First-principles data

Formula; Symmetry; expt.; Functional; Result
AgScSe2; R3m; -; DFT-HSE06; calculated Eg (direct) 2.44 eV
Rb3AsTe3; P-1; -; DFT-HSE06; calculated Eg (direct) 2.20 eV
Pb2ZrTiO6; P4mm; -; DFT-HSE06; "calculated Eg (direct) 3.97 eV; ρ 7.81 g/cm3; formation energy ΔEcp relative to the most competing phases 28 meV/atom"
FrTlLu2Se4; P-6m2; -; HSEsol; "calculated Eg (direct) 2.29 eV; ρ 7.82 g/cm3; formation energy ΔEcp relative to the most competing phases 3 meV/atom"
Fe7O8; P-1; -; r2SCAN+U; calculated Eg (direct) 0.94 eV
LuSiSe3; R-3; -; DFT-HSE06; calculated Eg (direct) 2.37 eV
KCu3S2; C2/m; band gap 1.46 eV (powder, UV-vis absorption); DFT-HSE06; calculated Eg (direct) 1.62 eV
cubic BaTiO3; Pm-3m; band gap 3.41 eV (thermal gap from high-temperature equilibrium conductivity (above 600 C), conductivity minimum vs PO2); DFT-PBE; calculated Eg (direct) 1.90 eV
Mg3PN; R-3c; -; DFT-HSE06; calculated Eg (direct) 2.39 eV
Na3BiO4; C2/m; Na3BiO4 (monoclinic, P2/c): band gap 2.61 eV (powder); DFT-HSE06; calculated Eg (direct) 2.56 eV
CrF4; P41212; -; DFT-r2SCAN; calculated Eg (direct) 0.94 eV
NaMgBi; P4/nmm; -; HSEsol; "calculated Eg (direct) 0.74 eV; ρ 5.01 g/cm3; formation energy ΔEcp relative to the most competing phases -96 meV/atom"
fergusonite LaNbO4; -; optical gap 4.35 eV (from a fit that allows for excitons, at an unstated temperature, by diffuse reflectance, on a powder); DFT-PBEsol; calculated Eg (direct) 3.81 eV
LiPbLuO4; Imma; -; DFT-HSE06; calculated Eg (direct) 2.61 eV
RbBaTaSe4; P21/m; -; DFT-PBE; calculated Eg (direct) 2.11 eV
Cs2NaAlP2; Ibam; -; DFT-HSE06; calculated Eg (direct) 2.52 eV
ThCl2F2; I4_1/amd; -; DFT-HSE06; calculated Eg (direct) 5.94 eV
Cs3TaS4; Cmc21; -; DFT-HSE06; calculated Eg (direct) 3.82 eV
Mg2RuH4; Cmcm; -; DFT-HSE06; calculated Eg (direct) 2.96 eV
RbTlPb2F6; Pmc2_1; -; r2SCAN+rVV10; calculated Eg (direct) 3.77 eV
La2CTe; R-3m; -; DFT-HSE06; calculated Eg (direct) 0.36 eV
KI3; P4/mmm; -; DFT-HSE06; calculated Eg (direct) 1.64 eV
ZnBe2N2; R3m; -; DFT-HSE06; "calculated Eg (direct) 3.63 eV; ρ 4.54 g/cm3"
NaLi5B2N4; Cmcm; -; DFT-r2SCAN; calculated Eg (direct) 4.35 eV